Simulation summary

1. CdMg₄S₄Te (space group R3m): PBE+D3(BJ) calculated smallest direct gap 0.693 eV
2. Bi2Se3O10 (space group C2/c), -2.4% biaxial strain in the (001) plane: PBE calculated smallest direct gap 3.338 eV
3. Rb2SnF6 (space group P-3), +3.6% shear strain between [0001] and [1-100]: HSE06@PBE calculated smallest direct gap 7.492 eV
4. Na₆SbBi (space group P6̄m2), uniaxially strained by +1% along [11̄00]: r2SCAN calculated smallest direct gap 0.536 eV
5. tausonite (SrTiO₃), pressurized to 6 GPa: GW (G0W0 from PBE) calculated smallest direct gap 3.745 eV; vs observed: SrTiO3 (perovskite, Pm-3m) at ambient pressure: smallest direct gap 3.75 eV (ellipsometry)
6. cubic PbZrO3 (space group Pm-3m): HSEsol calculated smallest direct gap 3.389 eV
7. HfZr₃O₈ (space group P1), uniaxially strained by -3% along [001]: HSE06@PBE calculated smallest direct gap 5.725 eV
8. cubic K₃Sb, cell parameters taken from K₃Bi: WC calculated smallest direct gap 0.672 eV; vs observed: K3Sb (cubic, Fm-3m): band gap 1.4 eV (p-type)
9. MgZn₄O₅ (space group R3̄m), strained +2.25% in shear between [0001] and [112̄0]: PBE+D3(BJ) calculated smallest direct gap 1.313 eV; vs observed: Zn0.8Mg0.2O (alloy, Fm-3m): smallest direct gap 4.73 eV (film, abstract says band gap)
10. wurtzite ZnSe (space group P63mc): PBE0@PBE calculated smallest direct gap 2.873 eV; vs observed: band gap 2.8 eV (wurtzite, 300 K, direct)
11. Cd3ZnTe4 (space group Cm), +1.5% biaxial strain in the (001) plane: HSE06@PBE calculated smallest direct gap 1.338 eV
12. KZn₂BO₃Cl₂ (space group R32), biaxial ε_∥ = +1.6%, (0001) plane: PBEsol calculated smallest direct gap 4.166 eV
13. HfSi₂O₆ (space group C222), strained +1.8% in shear between [100] and [010]: GLLB-SC calculated smallest direct gap 9.494 eV
14. GeSSe, freestanding sheet: r2SCAN+rVV10 calculated smallest direct gap 0.940 eV
15. Al₂PAs (space group R3m), biaxial ε_∥ = -2.4%, (0001) plane: GW (G0W0 from PBE) calculated smallest direct gap 2.864 eV
16. 4H-C, uniaxially strained by +0.8% along [0001]: WC calculated smallest direct gap 5.258 eV; vs observed: unstrained C (diamond, Fd-3m): smallest direct gap 7.4 eV (single crystal, 300 K, type IIa, optical)